When CO2 (alpha-CO2 (cubic), Pa-3) is measured, the highest zone-centre phonon is 2344 cm⁻¹ (film, 65 K, infrared transmission spectroscopy). LDA gives CO₂ in P4₂/mnm, No. 136 (at 1 GPa) (remark: without LO-TO splitting) a top optical phonon of 2390 cm⁻¹.
PBEsol predicts that Pt₂Al₃ in P-3m1, No. 164 (+2.4% uniaxial strain along [0001]) (remark: without LO-TO splitting) has a top optical phonon of 337 cm⁻¹.
PBEsol gives Zr₄VC₄ in I4/m, No. 87 (remark: without LO-TO splitting) a top optical phonon of 684 cm⁻¹.
PET-OMAD-S+D3(BJ) (machine-learned potential) predicts that C₁₂H₁₀N₂Te₂ in P1, No. 1 (at 4.5 GPa) (remark: without LO-TO splitting) has a top optical phonon of 3065 cm⁻¹.
r²SCAN gives GdAlH₆ in R-3m, No. 166 (remark: without LO-TO splitting) a top optical phonon of 1738 cm⁻¹.
LDA gives niccolite (NiAs) (+3% biaxial strain in the (10-10) plane, other dimensions held) (remark: without LO-TO splitting) a top optical phonon of 267 cm⁻¹.
SevenNet-0 (machine-learned potential) gives Hf₄FeGa in P4/mcc, No. 124 (remark: without LO-TO splitting) a top optical phonon of 244 cm⁻¹.
HSE06+D3(BJ) gives C₁₀H₆O₆ in C2/c, No. 15 (at 1.5 GPa) (remark: without LO-TO splitting) a top optical phonon of 3334 cm⁻¹.
PBEsol predicts that Hf₃VRh₄ in I4/mmm, No. 139 (remark: without LO-TO splitting) has a top optical phonon of 202 cm⁻¹.
PBEsol gives InAlAs₂ in P3m1, No. 156 (-1% biaxial strain in the (11-20) plane) (remark: without LO-TO splitting) a top optical phonon of 348 cm⁻¹.
PBEsol gives MgPbSeTe in Pmm2, No. 25 (remark: without LO-TO splitting) a top optical phonon of 223 cm⁻¹.
vdW-DF-cx gives In₂Sn in Fm-3m, No. 225 (remark: doubtful: differences from other cells or methods may come from unequal k-meshes, smearings or other settings; without LO-TO splitting) a top optical phonon of 112 cm⁻¹.
PBEsol gives CrMg₆ in Fm-3m, No. 225 (remark: not the ground state; without LO-TO splitting) a top optical phonon of 323 cm⁻¹.
rVV10 predicts that C₁₀H₈P₃O₆V in C2, No. 5 (remark: without LO-TO splitting) has a top optical phonon of 3119 cm⁻¹.
PBEsol predicts that Rh₂CoRuAl₄ in R-3m, No. 166 (remark: without LO-TO splitting) has a top optical phonon of 363 cm⁻¹.
r²SCAN predicts that In2GaAlSb4 in Amm2 (+1% biaxial strain in the (001) plane, other dimensions held) (remark: without LO-TO splitting) has a top optical phonon of 296 cm⁻¹.